Cs2PdTe2(100) surface in Immm, orthorhombic, film 8.1 angstroms in thickness by HSE06 -> calculated Eg 0.68 eV
Hf2NiTa(110) surface in P4/mmm, tetragonal, film 6.6 angstroms in thickness by HSE06 -> calculated Eg 0.00 eV
ordered W0.5Mo0.5S2 in Cmm2, orthorhombic, 2D form, 3-layer slab by optB88-vdW -> calculated Eg 1.16 eV; vs experiment: W0.5Mo0.5S2 (alloy, P63/mmc): optical gap = 1.87 eV (1 layer, reflectance contrast at room temperature)
Cl6Cu2Mo in R-3, rhombohedral, 2D form, 2-layer slab by PBEsol+DMFT -> calculated Eg 0.00 eV
CdSe3Zn2(11-20) surface in P3m1, trigonal, film 8.2 angstroms in thickness by PBEsol -> calculated Eg 1.65 eV
CaLa2Zn in Immm, (010) surface, 10.8 Å film by HSE03 -> calculated Eg 0.00 eV
AgBi2Pt(10-10) surface in P-3m1, trigonal, film 3.8 angstroms in thickness by HSE06 -> calculated Eg 0.00 eV
Ni4Si(110) surface in I4/m, tetragonal, film 15.3 angstroms in thickness by HSEsol -> calculated Eg 0.00 eV
Nb2W2Mo3 in C2/m, (100) surface, 5.0 Å film by vdW-DF-cx -> calculated Eg 0.00 eV
WIr3 in Pm-3m, (111) surface, 8.9 Å film by HSE06 -> calculated Eg 0.00 eV
Mg2Rh3Si(010) surface in Cmmm, orthorhombic, film 12.7 angstroms in thickness by HSE06 -> calculated Eg 0.00 eV
Cl4ORuTl in C2/m, monoclinic, 2D form, 2-layer slab by HSE06 -> calculated Eg 0.00 eV
AgBa6Mg5(100) surface in Cmmm, orthorhombic, film 9.0 angstroms in thickness by r2SCAN -> calculated Eg 0.00 eV
CuPt5 in C2/m, monoclinic by HSE06 -> calculated Eg 0.00 eV
HfSbTi2(001) surface in Cmcm, orthorhombic, film 7.8 angstroms in thickness by HSE06 -> calculated Eg 0.00 eV
Y3Sc2, (001) film, about 8 Å thick ({11-21} on the underlying hexagonal axes) by r²SCAN-L -> calculated Eg 0.00 eV